[PBE] VTaCSi (R3m, rhombohedral), under 5 GPa pressure: lattice constant a = 3.010 Å, lattice constant c = 19.35 Å, density = 8.927 g/cm³, mean distance to the nearest neighbour = 2.210 Å, shortest distance from Si to its first shell of neighbours = 2.645 Å, longest distance from Si to its first shell of neighbours = 3.010 Å
[PBE+D3(BJ)] NbSeTe (P-6m2, hexagonal), ordered, space group P-6m2, 30% unlike pairs: lattice constant a = 3.486 Å, lattice constant c = 26.21 Å, density = 7.212 g/cm³, mean distance to the nearest neighbour = 2.689 Å
[PBE+D3(BJ)] TiSSe (P-3m1), -2% uniaxial strain along [1-100]: lattice constant a = 3.365 Å, lattice constant c = 11.45 Å, density = 4.646 g/cm³, mean distance to the nearest neighbour = 2.460 Å, shortest distance from Ti to its first shell of neighbours = 2.405 Å, longest distance from Ti to its first shell of neighbours = 2.529 Å
[r2SCAN+D3(BJ)] ordered W0.25Mo0.75S2 (Imm2, orthorhombic): lattice constant a = 3.169 Å, lattice constant b = 24.68 Å, lattice constant c = 5.490 Å, density = 5.633 g/cm³, mean distance to the nearest neighbour = 2.400 Å, shortest distance from Mo to its first shell of neighbours = 2.400 Å
[PBE] TaNbCN (P-6): lattice constant a = 5.278 Å, lattice constant c = 5.920 Å, density = 10.46 g/cm³, mean distance to the nearest neighbour = 2.109 Å, shortest distance from N to its first shell of neighbours = 2.040 Å, longest distance from N to its first shell of neighbours = 2.234 Å
[PBE+U] La2Cr2SiO9 (C2/m): lattice constant a = 17.07 Å, lattice constant b = 5.761 Å, lattice constant c = 7.548 Å, β of the conventional cell = 111.4 °
[PBEsol] SiO2 (C2/c, monoclinic), -1.5% [010] uniaxial strain: lattice constant a = 8.955 Å, lattice constant b = 4.898 Å, lattice constant c = 8.806 Å, density = 2.239 g/cm³, mean distance to the nearest neighbour = 1.615 Å, shortest distance from O to its first shell of neighbours = 1.610 Å [measured: unstrained SiO2 (phase not stated): density = 2.65 g/cm³ (crystalline)]
[PBEsol] ordered GaAs0.8Sb0.2 (Cm, monoclinic): lattice constant a = 13.53 Å, lattice constant b = 4.091 Å, lattice constant c = 9.997 Å, density = 5.313 g/cm³, mean distance to the nearest neighbour = 2.478 Å, β of the conventional cell = 119.6 °
[r2SCAN] MnSO4 (Cmcm), no spin: lattice constant a = 5.299 Å, lattice constant b = 8.055 Å, lattice constant c = 5.597 Å, density = 4.198 g/cm³, mean distance to the nearest neighbour = 1.564 Å [measured: MnSO4 (Cmcm): a = 5.267, b = 8.046, c = 6.848 Å (diffraction, on the paper's own axes); MnSO4 (α, Cmcm): density = 3.46 g/cm³ (X-ray density, from lattice constants)]
[PBE] Zn2MgO3 (Cmc21, orthorhombic), ordered, space group Cmc21, 33% unlike pairs: lattice constant a = 3.297 Å, lattice constant b = 17.04 Å, lattice constant c = 5.264 Å, density = 4.561 g/cm³, mean distance to the nearest neighbour = 1.993 Å
[PBE] CSi3 (P3m1, trigonal), +1% [0001] uniaxial strain: lattice constant a = 3.401 Å, lattice constant c = 5.961 Å, density = 2.677 g/cm³, mean distance to the nearest neighbour = 2.039 Å, shortest distance from Si to its first shell of neighbours = 1.934 Å, longest distance from Si to its first shell of neighbours = 2.378 Å
[PBE] cubic perovskite HfCaO3 (Pm-3m, cubic), under 6 GPa pressure: lattice constant a = 4.075 Å, density = 6.543 g/cm³, mean distance to the nearest neighbour = 2.206 Å, shortest distance from Ca to its first shell of neighbours = 2.881 Å, longest distance from Ca to its first shell of neighbours = 2.881 Å, change in volume = -3.308 %